Computed values

crystal & symmetry & method & remark & result & experiment \\
\hline
rhombohedral Ba2PdCu & R3m, #160 & r²SCAN & - & enthalpy of formation -0.33 eV atom⁻¹ & - \\
tetragonal neodymium oxide chloride & P4/nmm, #129 & HSE06 & 4f levels left out & theoretical VBM–CBM gap 5.99 eV & NdOCl (P4/nmm): band gap = 4.57 eV (nanostructure) \\